DFT results

Pd2CuBi (space group Fm-3m)
functional: r²SCAN
calculated band gap with spin-orbit coupling: 0.00 eV

Pt3Se2 (space group R32, #155)
functional: HSE06
calculated band gap with spin-orbit coupling: 0.00 eV

YRhPt2Si2 (space group P-3m1, #164)
functional: r²SCAN
calculated band gap with spin-orbit coupling: 0.00 eV

Ba2CaSn2Sb4 (space group C2/m, #12)
functional: HSE06
calculated band gap with spin-orbit coupling: 0.00 eV

Hf3Ru3GeSi2 (space group P-62m, #189)
functional: r²SCAN
calculated band gap with spin-orbit coupling: 0.00 eV

La2SnTe (space group C2/c, #15)
functional: HSE06
calculated band gap with spin-orbit coupling: 0.00 eV

HfNbMo4 (space group Cmmm, #65)
functional: r²SCAN
calculated band gap with spin-orbit coupling: 0.00 eV

ordered Ba1.5Sr0.5YSbO6 (space group R3, #146)
functional: HSE06
calculated band gap with spin-orbit coupling: 5.72 eV

LaIrPdSb2 (space group P4/nmm, #129)
functional: HSE06
calculated band gap with spin-orbit coupling: 0.00 eV

Ba6Au5Sn (space group Immm, #71)
functional: r²SCAN
calculated band gap with spin-orbit coupling: 0.00 eV

Tl2Co3AcF12 (space group R-3)
functional: r2SCAN+U
calculated band gap with spin-orbit coupling: 0.00 eV

Ba5Mg4Au4 (space group I4/m, #87)
functional: r²SCAN
calculated band gap with spin-orbit coupling: 0.00 eV

CaZrPt2As2 (space group P6_3/mmc, #194)
functional: r²SCAN
calculated band gap with spin-orbit coupling: 0.00 eV

MgRhTeO6 (space group P-31c, #163)
functional: r²SCAN
calculated band gap with spin-orbit coupling: 0.00 eV

Nb2WSe6 (space group C2/m, #12)
functional: HSE06
calculated band gap with spin-orbit coupling: 0.00 eV

Ca2Au3Sb (space group Fmmm)
functional: r²SCAN
calculated band gap with spin-orbit coupling: 0.00 eV

K4PaTa3O12 (space group Im-3m, #229)
functional: HSE06
calculated band gap with spin-orbit coupling: 4.00 eV

YbB12 (space group Fm-3m, #225)
functional: r²SCAN
calculated band gap with spin-orbit coupling: 0.00 eV
experimental value: band gap = 0.01 eV (cubic UB12-type, high-resolution photoemission spectroscopy)

SrCuAu4Zn2 (space group R-3m, #166)
functional: r²SCAN
calculated band gap with spin-orbit coupling: 0.00 eV

Hg2USe2 (space group C2/m, #12)
functional: r2SCAN+rVV10
calculated band gap with spin-orbit coupling: 0.00 eV

Y3Pt9GaB2 (space group P-3m1, #164)
functional: r²SCAN
calculated band gap with spin-orbit coupling: 0.00 eV

Mg2Ru2Sn (space group P4/mbm, #127)
functional: r²SCAN
calculated band gap with spin-orbit coupling: 0.00 eV

CaRhIr (space group Imma, #74)
functional: r²SCAN
calculated band gap with spin-orbit coupling: 0.00 eV

Bi2MgAlO6 (space group P2_1/c, #14)
functional: r²SCAN
calculated band gap with spin-orbit coupling: 0.00 eV